| formula | space group | case | experimental value | functional | remark | result |
|---|---|---|---|---|---|---|
| rokühnite (Cl2FeH4O2) | - | - | - | PBEsol+U | doubtful | theoretical widest DOS gap near the Fermi level E_F 4.267 eV |
| CrMo5Si2 | P-4m2, tetragonal | - | - | r²SCAN | doubtful: it includes the strain energy of another functional's geometry | ΔH_mix relative to Cr3Si (Pm-3n) and Mo3Si (Pm-3n) 36.88 meV atom⁻¹ |
| GePb2 | I-4m2, tetragonal | (100)-oriented surface, film thickness 9.3 Å | - | PBE | doubtful | electronic DOS in a window of about ±0.2 eV centered on the Fermi energy 0.477 states/eV per atom |
| CuNbO3 | C2/m, monoclinic | (100)-oriented surface, film thickness 7.6 Å | - | HSE06 | - | E_vac − E_CBM 3.85 eV |
| Hf3S2Se3Te | P3m1, trigonal | - | - | PBE+D3(BJ) | - | unit-cell edge length a 3.685 angstrom; unit cell dimension c 18.31 angstrom |
| LiCoAs | P4/nmm | (100) surface, 9.4 Å film | - | PBE | - | surface energy γ 1.08 J/m^2 |
| BP | P63/mmc, hexagonal | nanosheet, number of layers: 2 | bulk BP (F-43m): band gap 2.0 eV (300 K) | HSEsol | - | theoretical band gap E_g 0.77 eV |
| AlGaNP | P3m1, trigonal | (11-20)-oriented surface, film thickness 7.0 Å | - | LDA | - | theoretical band gap E_g 1.18 eV |
| TaTe4 | P4/mcc, tetragonal | (110)-oriented surface, film thickness 18.8 Å | - | PBE | - | WF 3.96 eV |
| tetragonal CaB₂H₈ | P4₂/m, no. 84 | zinc at the boron position, doped with 12.5% zinc | - | PBEsol | - | total spin magnetic moment of the cell 1 μB; largest local spin magnetic moment μ_spin 0.117 μB |
| MnFePBr | Pmm2 | sheet, 1 layer | - | rVV10 | - | cleaving energy 0.54 J/m^2 |
| KOSY | Pmm2, orthorhombic | neutral Y antisite on the K site (Y_K), supercell size: 32 atoms | - | PBEsol | - | mean outward NN displacement Δr around the defect -0.390 angstrom; maximum host-atom displacement 0.448 angstrom |
| tetragonal Si2W | - | (110)-oriented surface, film thickness 11.3 Å | - | LDA | - | surface energy γ 2.61 J/m^2 |
| GePt3 | C2/m, monoclinic | (010)-oriented surface, film thickness 7.8 Å | - | PBE | - | electronic DOS in a window of about ±0.2 eV centered on the Fermi energy 0.688 states/eV per atom |
| cubic Ag2O | - | (111)-oriented surface, film thickness 10.9 Å | - | LAK | doubtful: it includes the strain energy of another functional's geometry | surface energy γ 0.61 J/m^2 |
| SiGe | Ama2 | (100) surface, 3.9 Å film, hydrogen-capped | - | PBE0@PBE | - | ionisation energy 5.72 eV |
| NbWS4 | P-6m2 | neutral S vacancy (next to 3 Nb), 24-atom cell, from the pure elements | - | PBE+D3(BJ) | - | defect formation energy 2.84 eV |
| NbP2Ta | Pc, monoclinic | (010)-oriented surface, film thickness 4.7 Å | - | PET-OMat-S (machine-learned potential) | - | surface energy γ 2.00 J/m^2 |
| Cl4K2Pd | P4/mmm, tetragonal | - | optical gap 1.83 eV (single crystal, 8 K, optical absorption) | PBEsol | - | theoretical widest DOS gap near the Fermi level E_F 1.941 eV; theoretical energy separation between the highest filled and lowest empty states 1.473 eV |
| GeO4Ti | Cmmm, orthorhombic | (010)-oriented surface, film thickness 9.6 Å | - | PBE | - | theoretical band gap E_g 0.65 eV |
| AgCrSeTe | Cm, monoclinic | - | - | HSEsol | - | magnetization M 0.75 μ_B/atom |
| Al3As2P | P3m1, trigonal | Te-on-P substitution (Te_P), in-plane biaxial strain of +1.2%, (0001) orientation (pseudocubic {111}), 1-in-4 substitution | - | SCAN | doubtful | total spin magnetic moment of the cell 0.111 μB; largest local spin magnetic moment μ_spin 0.004 μB |
| Ge2HfO8Zr | I-4, tetragonal | neutral Ge vacancy (V_Ge) (site 1 of 2), supercell size: 24 atoms | - | PBEsol | - | total spin magnetic moment of the cell 4 μB; largest local spin magnetic moment μ_spin 0.633 μB |
| FeNiPt | P3m1, trigonal | (11-20)-oriented surface, film thickness 4.0 Å | - | PBEsol | - | WF 4.83 eV |
| HfSiTa | Amm2, orthorhombic | (010)-oriented surface, film thickness 3.5 Å | - | PBE | - | WF 3.84 eV |
| Cl4NRe | I4, tetragonal | neutral Cl vacancy (V_Cl), 24-atom supercell, elemental reference states | - | r²SCAN | doubtful: it includes the strain energy of another functional's geometry | defect formation energy 1.35 eV |
| NaTlIn2C2 | P-6m2 | Cd substituting for Tl, 1 in 4 | - | r²SCAN | - | energy of substitution 0.58 eV |
| AlIr | R-3m, rhombohedral | neutral Al vacancy (V_Al), 32-atom cell, Al-rich growth conditions | - | r²SCAN | - | defect formation energy 2.14 eV |
| BGa3P3Sb | Pmm2, orthorhombic | Si-on-P substitution (Si_P) (site 3 of 3), 1-in-12 replacement | - | r²SCAN | - | energy of substitution 0.58 eV |
| CoAg3 | Pm-3m | - | - | r²SCAN | not the ground state; doubtful: it includes the strain energy of another functional's geometry | ΔH_mix from the Fm-3m end members Ag and Co 448.3 meV atom⁻¹ |
| C4Si3V | P3m1, trigonal | B-on-C substitution (B_C) (site 3 of 4), 1-in-16 replacement | - | PBEsol | - | electronic DOS in a window of about ±0.4 eV centered on the Fermi energy 0.274 states/eV per atom; spin polarization near the Fermi level 28.90 %; total spin magnetic moment of the cell 1.91 μB; largest local spin magnetic moment μ_spin 0.515 μB |
| Al2AsInP2 | P3m1, trigonal | - | - | SevenNet-0 (machine-learned potential) | - | E_f -0.44 eV per atom |